First-principles data

| crystal | space group | system | functional | remark | result | expt. |
|---|---|---|---|---|---|---|
| YLiSSe | Cmm2, orthorhombic | - | evGW0@PBEsol | - | computed electronic band gap 3.4 eV | - |
| GaBAsSb | I2_12_12_1, orthorhombic | - | revTPSS | - | computed electronic band gap 0.3 eV | - |
| BiIn3S2Te4 | R3m, rhombohedral | - | rVV10 | - | average volume per atom 30 Å³ per atom | - |
| Ti2MoS4Se2 | P-6m2, hexagonal | - | r²SCAN+D3(BJ) | - | ΔE_f -1.2 eV/atom | - |
| In2BiSbSe4 | P2/m | -0.8% biaxial strain in the (001) plane | r²SCAN | - | distance from bismuth to the furthest atom in its first coordination sphere 2.971 Å; out-of-plane strain normal to (001) 0.997 % | - |
| WTaC2 | Pmm2, orthorhombic | - | HISS | - | computed electronic band gap 0.0 eV | - |
| β-MoB | Cmcm | +1.2% biaxial strain in the (100) plane | MACE-MPA-0 (machine-learned potential) | - | average volume per atom 11 Å³ per atom | unstrained MoB (I41/amd): volume 10.23 Å³/atom (diffraction) |
| Cd2PbS2Te | P3m1, trigonal | - | PBEsol+D3 | - | computed electronic band gap 0.5 eV | - |
| ilmenite CdSnO3 | R-3 | -1.2% biaxial strain in the (10-10) plane | PBEsol | doubtful | average electronic part of the relative permittivity 4.973; directionally averaged long-wavelength refractive index 2.230 | - |
| ZnSnSe3 | R-3, rhombohedral | - | PBEsol | - | bulk modulus B_0 32 GPa | - |
| ScPtP | F-43m, cubic | - | HSE06 | - | ΔE_f -1.3 eV/atom | - |
| CaCdHf2O6 | Imm2, orthorhombic | - | HSE06 | doubtful: it includes the strain energy of another functional's geometry | ΔE_f -3.1 eV/atom | - |